| Compound | Symmetry | System | Method | Remark | Result | expt. |
|---|---|---|---|---|---|---|
| cubic InNb6Ta | Pm-3 | - | DFT (LDA) | - | N(E) within ~0.2 eV of E_F 0.960 states/eV per atom | - |
| Heusler Co2GaMn | Fm-3m | +4.5% uniaxial strain along [111], other dimensions held | MS-PBEl | - | N(E) within ~0.2 eV of E_F 0.664 states/eV per atom; average v_F 2.193 10⁵ m/s; spin polarization ratio near the Fermi energy 39.25 %; maximum atom-resolved spin moment 2.911 μB; strain energy E_s 24.53 meV atom⁻¹; uniaxial stress (tension positive) 14.63 GPa | unstrained Co2GaMn (L21, Fm-3m): ordered moment = 3 μB (for Mn) |
| tetragonal Ga6MgTi | P4/mmm | - | optB86b-vdW | - | N(E) within ~0.2 eV of E_F 0.404 states/eV per atom | - |
| tetragonal AuCa2CuO4 | P4/mmm | - | DFT-r2SCAN | - | N(E) within ~0.2 eV of E_F 0.572 states/eV per atom | - |
| tetragonal Al7Rh | P4/mmm | - | LDA+SOC | - | N(E) within ~0.2 eV of E_F 0.335 states/eV per atom | - |
| In | I4/mmm | - | optB86b-vdW | - | N(E) within ~0.2 eV of E_F 0.434 states/eV per atom; average v_F 15.29 10⁵ m/s; polarization-averaged intraband plasma energy 10.25 eV; free-carrier plasma energy in the ab plane 10.29 eV; ω_p ∥ c 10.17 eV; orientationally averaged ρλ figure of merit 7.426 10⁻¹⁶ Ω m² | plasma energy = 10.9 eV (unrestricted Drude plus two-Lorentz fit) |
| tetragonal HfRh6Ta | P4/mmm | - | BEEF-vdW | - | N(E) within ~0.2 eV of E_F 0.710 states/eV per atom | - |
| tetragonal AsBaPt2 | I-42d | -3% uniaxial strain along [110] | optB88-vdW | doubtful | N(E) within ~0.2 eV of E_F 0.308 states/eV per atom | - |
| tetragonal Ba2O6RuSr | I4/m | -1% biaxial strain in the (001) plane | r²SCAN+D3(BJ) | not the ground state | N(E) within ~0.2 eV of E_F 0.424 states/eV per atom; spin polarization ratio near the Fermi energy 99.99 %; maximum atom-resolved spin moment 1.188 μB | - |
| orthorhombic VW | Cmmm | - | DFT (LDA) | - | N(E) within ~0.2 eV of E_F 0.846 states/eV per atom; average v_F 5.296 10⁵ m/s | - |
| tetragonal MgRhZr2 | P4mm | +0.5% uniaxial strain along [110] | WC | - | N(E) within ~0.2 eV of E_F 0.521 states/eV per atom; average v_F 3.883 10⁵ m/s | - |
| hexagonal Cu3Ni2Zn | P6/mmm | - | DFT-PBEsol | - | N(E) within ~0.2 eV of E_F 0.492 states/eV per atom; Hill-averaged shear modulus G_H 65.17 GPa; Young's modulus (Voigt–Reuss–Hill average) 171.2 GPa; elastic stiffness c11 244.2 GPa; elastic stiffness c12 122.1 GPa; elastic stiffness c13 84.99 GPa | - |